DFT results

C4 Ta1 Ti2 V1 [P2/m, monoclinic] by MS0 (remark: doubtful: it includes the strain energy of another functional's geometry) -> formation energy from the elements -0.7 eV/atom
Au2 F6 Ti1 [P$\bar{3}$1m, trigonal] by TASK (remark: doubtful) -> m$_{h}$* (harmonic average over directions) 2.970 mₑ
Au2 Ca1 Si2 [I4/mmm, tetragonal] by LDA -> volume per atom 18 Å^3/atom; vs measured: volume = 18.70 Å³/atom (diffraction)
Mo1 S4 Te4 W3 [P3m1, trigonal], biaxially strained by -2% in the (0001) plane by PET-OMAD-S+D3(BJ) (machine-learned potential) -> lowest Γ-point phonon frequency excluding acoustic modes (imaginary reported as negative) 20.75 1/cm
Ir2 Rh1 W1 [Cmcm, orthorhombic] by r²SCAN -> mean bond length at the Rh site for 12-fold coordination 2.724 Å
Cu3Au-type Ni$_{3}$Sn by LDA -> formation energy from the elements -0.1 eV/atom; vs measured: Ni3Sn (P63/mmc): formation enthalpy = -97.3 kJ/mol (298 K)
C2 Ga1 In1 Mn6 [Fm$\bar{3}$m, cubic] by LDA -> magnetic moment per atom 1.2 μB per atom
Cd2 Ni3 Si1 [R$\bar{3}$m, rhombohedral] by PBEsol (remark: without LO-TO splitting) -> highest Γ-point phonon frequency 402 1/cm
ZnBe4S2Se3 [Imm2] by PBEsol -> Θ$_{D}$ (elastic) 456.5 K
Cu2RuBr6 [R-3] by rVV10 -> VRH shear modulus G 10.31 GPa, E$_{VRH}$ 27.72 GPa, C11 61.08 GPa, C12 37.12 GPa, C13 15.60 GPa, C33 32.91 GPa
Cd1 Mg1 Se7 Zn5 [R3m, rhombohedral] by HSE06 (remark: without LO-TO splitting) -> highest Γ-point phonon frequency 327 1/cm
Lu2Ge2O7 [C2/m] by EV93 (remark: doubtful) -> m$_{h}$* (harmonic average over directions) 2.992 mₑ